Ca2(O2)F2 in No. 12
functional: an optimally tuned hybrid
computed band gap: 8.21 eV

Y8Si11 in No. 44
functional: DFT (PBEsol)
density: 4.50 g/cm³
energy above competing phases: -1 meV/atom
states at Fermi level: 0.42 per eV per atom

CoSbS in Pca21, no spin
functional: r2SCAN+rVV10
density: 7.17 g/cm³
cohesive energy: 4.00 eV/atom
observed: CoSbS (willyamite, Pca21): density 7.02 g/cm³

Y4Ag3In in No. 166
functional: r2SCAN meta-GGA
density: 6.70 g/cm³
energy above competing phases: 7 meV/atom
cohesive energy: 3.84 eV/atom
states at Fermi level: 0.72 per eV per atom

potassium gadolinium double molybdate in No. 60
functional: HSE06 hybrid DFT
computed band gap: 5.06 eV

Cu2HgGeTe2S2 in Fmm2
functional: r2SCAN meta-GGA
formation energy: -0.22 eV/atom

Hf3Ge (310) in No. 86
functional: r2SCAN+rVV10
surface energy: 2.27 J/m2

Rh2HfGa in No. 139
functional: r2SCAN meta-GGA
computed band gap: 0.00 eV

ZrMnPd6 (112) in No. 123, slab: large
functional: learned potential, on a structure that it relaxed and DFT didn't
adsorption energy of CO by a learned potential, on a structure that it relaxed and DFT didn't: -1.692 eV

VOCl in Pmmn
functional: r2SCAN+U+rVV10
barrier to sliding: 4.43 meV/Å²

α-gadolinium metaborate
functional: r2SCAN+U ΔSCF, scaled to measurement
estimated energy of Ce³⁺'s lowest 4f-5d absorption: 4.65 eV

luzonite-type In3GaAs4 in No. 215
functional: HSE06 hybrid DFT
computed least direct gap: 0.50 eV
computed band gap with spin-orbit coupling: 0.38 eV
observed: In0.75Ga0.25As (alloy, F-43m): band gap 0.57 eV (12 K, band-to-band photoluminescence peak); In3GaAs4 (alloy, F-43m): band gap 0.57 eV (13 K, photoluminescence)

Rb3AuSn4 (100) in No. 59
functional: r2SCAN meta-GGA
surface energy: 0.26 J/m2

KGdCu2P2 in No. 164
functional: r2SCAN meta-GGA
formation energy: -0.85 eV/atom

LiNiNbO4 in No. 91
functional: r2SCAN+U
volume: 11.0 Å³/atom

B19 MoRh (100)
functional: r2SCAN meta-GGA
work function: 4.67 eV

Hf5TaN3 in No. 12
functional: r2SCAN meta-GGA
magnetic moment: 0.00 μB/atom

AgAlSnTe4 in No. 82
functional: DD-r2SCANH with spin-orbit coupling
excess of the least direct gap over the band gap by DD-r2SCANH: 0.43 eV

PrAgGe (11-24) in No. 186
functional: r2SCAN meta-GGA
surface energy: 1.13 J/m2

Ti4Ta2Nb5 (011) in No. 2
functional: r2SCAN meta-GGA
surface energy: 2.20 J/m2

BaIn2 in Imma, (011) surface
functional: r2SCAN meta-GGA
adsorption energy of whole N2 in r2SCAN: -0.20 eV

LiTaN2 in No. 166
functional: r2SCAN meta-GGA
energy of the cheapest swap of two unlike atoms: 0.08 eV

MgZrBi (001) in No. 129
functional: r2SCAN meta-GGA
surface energy: 0.46 J/m2

Ta5Nb5Mo2 (010) in No. 12
functional: r2SCAN meta-GGA
adsorption energy of whole N2 in r2SCAN: -3.27 eV

Cd4MnIn2Te8 in No. 119
functional: r2SCAN+rVV10
magnetic moment: 0.00 μB/atom

KSO2Br in No. 59
functional: HSE06 hybrid DFT
computed band gap: 2.68 eV

AgC3O3N2H3S in No. 14
functional: DD-RSH-CAM with spin-orbit coupling
computed excess of the least direct gap over the band gap by DD-RSH-CAM: 0.14 eV

hexagonal cadmium(II) telluride, P_Te
functional: a hydrogen-like model (on r2SCAN+rVV10's band mass)
remark: a hydrogen-like estimate
defect's acceptor level, above the valence-band top: 0.07 eV
defect's deepest level, from the nearer band edge: 0.07 eV

PdPt3 in No. 139
functional: r2SCAN meta-GGA
volume: 15.2 Å³/atom

Fe2VSe3 in No. 11
functional: r2SCAN+rVV10
barrier to sliding: 2.97 meV/Å²
barrier to sliding, at the harder gap if there are two: 2.97 meV/Å²

TiTaSe4 in P2/m
functional: optB86b-vdW
magnetic moment: 0.00 μB/atom

K2(N3)Br in No. 127
functional: HSE06 hybrid DFT
magnetic moment: 0.00 μB/atom